Task: estimate the PBEsol result for NiO [R-3m] ([11-20] axis strained uniaxially by +2%) (remark: doubtful).
Answer: orientationally averaged effective hole mass (harmonic average) 0.860 m_0
Experimentally, unstrained NiO (rocksalt, Fm-3m) has a hole mass of 6 m_e.

Task: estimate the GW (G0W0@PBE) result for Pb<sub>2</sub>ZrTiO<sub>6</sub> [P4mm].
Answer: calculated E<sub>g</sub> 3.6 eV

Task: estimate the PET-MAD-S 1.6 (machine-learned potential) result for CuZnS<sub>2</sub> [P3m1].
Answer: atomic volume 18 Å^3/atom

Q: What does SevenNet-l3i5 (machine-learned potential) give for V<sub>2</sub>ZnAl [P4/mmm]?
A: The isotropic shear modulus μ (Hill approximation) is 39.10 GPa, the polycrystalline Young's modulus (Hill) is 108.7 GPa, the elastic tensor component C<sub>11</sub> is 232.0 GPa, the elastic tensor component C<sub>12</sub> is 107.2 GPa, the elastic tensor component C<sub>13</sub> is 149.3 GPa and the elastic tensor component C<sub>33</sub> is 201.7 GPa.

Task: estimate the PBE result for Na<sub>6</sub>CTe [P-6m2].
Answer: calculated density 2.221 g/cc, mean nearest-neighbour distance 2.721 Å, lattice parameter a 5.100 Å, cell parameter along the c axis 9.213 Å and average Te-site bond length (11 nearest neighbors) 3.368 Å

Task: estimate the GW (G0W0@PBEsol) result for cubic ZrO<sub>2</sub>.
Answer: calculated minimum direct band gap 5.108 eV
In experiments on ZrO2 (monoclinic, P21/c), the smallest direct gap is 5.3 eV (electron energy loss spectroscopy).

Q: What does LDA give for Ni<sub>2</sub>CuIn [F-43m]?
A: The N(E) within ~0.2 eV of E<sub>F</sub> is 0.558 states/eV per atom and the average electron speed at the Fermi level is 5.917 10⁵ m/s.

Task: estimate the r2SCAN result for TaPt<sub>3</sub> [Pm-3m].
Answer: N(E) within ~0.2 eV of E<sub>F</sub> 1.218 states/eV per atom, average electron speed at the Fermi level 2.632 10⁵ m/s, isotropic shear modulus μ (Hill approximation) 73.59 GPa, polycrystalline Young's modulus (Hill) 203.1 GPa, elastic tensor component C<sub>11</sub> 386.7 GPa and elastic tensor component C<sub>12</sub> 229.7 GPa